First-principles data

tetragonal Sc-Ni-Ga compound ScNiGa5 [P4/mmm] / SevenNet-0 (machine-learned potential) / shear modulus (Hill average) 11.17 GPa / Young's modulus (Hill average) 31.86 GPa / elastic constant C11 102.0 GPa / elastic constant C12 53.29 GPa / elastic constant C13 60.20 GPa / elastic constant C33 96.61 GPa
monoclinic titanium hafnium molybdenum carbide Ti2HfMoC4 [C2/m] / r²SCAN / volume 11 Å³/atom
hexagonal C2 In4 S1 Sn1 [P-6m2] / r²SCAN / density of states within about 0.2 eV of the Fermi level 0.168 states/eV per atom
LuAu2 [P6/mmm] / vdW-DF-cx / volume 20 Å³/atom
rhombohedral molybdenum niobium vanadium carbide MoNbV2C3 [R3m] / MS-PBEl (remark: doubtful: it includes the strain energy of another functional's geometry) / energy of formation -0.3 eV/atom
CH3Cl3Sn [Pnma], at 1 GPa / HSE06+D3 / volume 19 Å³/atom; vs lab value: CH3Cl3Sn (Pnma) at ambient pressure: volume 20.38 Å³/atom (293 K, diffraction)
ZnO [P3m1], +2.4% biaxial strain in the (0001) plane / HSE06 / reflectance at 589 nm 11.90 % / refractive index at 589 nm 2.053 / extinction coefficient at 589 nm 0.000 / refractive index at 193 nm 1.900 / extinction coefficient at 193 nm 0.360; vs lab value: unstrained ZnO (zincite, P63mc): refractive index 2.004 (at 589 nm)
tetragonal lutetium nickel silicide LuNiSi [I41md], constrained to the CeNiSi lattice / GGA-PBEsol / density of states within about 0.2 eV of the Fermi level 0.674 states/eV per atom / shear modulus (Hill average) 41.07 GPa / Young's modulus (Hill average) 106.3 GPa / elastic constant C11 127.6 GPa / elastic constant C12 52.15 GPa / elastic constant C13 68.26 GPa
tetragonal magnesium tin oxide MgSn5O6 [P4mm], -1% (001) biaxial strain / r2SCAN+D3(BJ) / calculated band gap 0.4 eV
orthorhombic Ag2 Ge1 S1 Se2 [Cmc21], +2.4% (001) biaxial strain / PBEsol+D3(BJ) / calculated band gap 0.2 eV
tetragonal Mo-Pt compound MoPt4 [I4/m] / PBEsol+DMFT / calculated band gap 0.0 eV
cubic Ni-Au-Sn compound NiAuSn [F-43m] / AM05 / density of states within about 0.2 eV of the Fermi level 0.676 states/eV per atom / mean Fermi velocity 6.573 10⁵ m/s
CoRh4Ni2Cu [P4mm] / r²SCAN (remark: doubtful) / energy of formation 0.0 eV/atom
rhombohedral ordered Sn0.5Ge0.25Si0.25 [R-3m] / PET-OMat-S (machine-learned potential) / shear modulus (Hill average) 25.82 GPa / Young's modulus (Hill average) 65.32 GPa / elastic constant C11 81.01 GPa / elastic constant C12 28.37 GPa / elastic constant C13 25.44 GPa / elastic constant C33 96.72 GPa
hexagonal nickel hafnium germanide Ni6HfGe4 [P-6m2] / vdW-DF2 / energy of formation -0.2 eV/atom
AgBC4N4 [P-43m], +0.8% biaxial strain in the (001) plane / HSE12 / calculated smallest direct gap 6.657 eV / median energy of the optical transitions 10.37 eV
AlB2-type niobium diboride [P6/mmm] / LDA / density of states within about 0.2 eV of the Fermi level 0.333 states/eV per atom / mean Fermi velocity 8.375 10⁵ m/s
rhombohedral yttrium manganese zirconium sulfide Y2MnZrS6 [R3], under biaxial strain of +1.6% in the (10-10) plane, other dimensions fixed / HSE06 / net moment 0.5 μB/atom
NbS2 [P42/mnm] / PBEsol+DMFT / largest lasting moment of a d shell in the paramagnet 0.176 μB / largest instantaneous moment of a d shell 1.678 μB / mass enhancement of the quasiparticles 1.143
rhombohedral cesium bismuth telluride CsBiTe2 [R3m] / r²SCAN / bulk modulus 26 GPa
monoclinic As1 La1 Se1 Sr1 [C2] / HSE06 / energy relative to the R3m order 10.07 meV/atom
InNbP2O8 [C2/m] / r²SCAN / onset of strong absorption (10 per μm) 3.653 eV / reflectance at 589 nm 12.52 % / refractive index at 589 nm 2.095 / extinction coefficient at 589 nm 0.016 / refractive index at 193 nm 1.588 / extinction coefficient at 193 nm 1.038
tetragonal hafnium zirconium niobium selenide HfZr2NbSe8 [I4/mmm] / MACE-MPA-0 (machine-learned potential) (remark: without LO-TO splitting) / top optical phonon 168 cm-1
orthorhombic Al1 Cu1 S1 Te1 [I212121] / WC / mean electron mass 0.21 m_e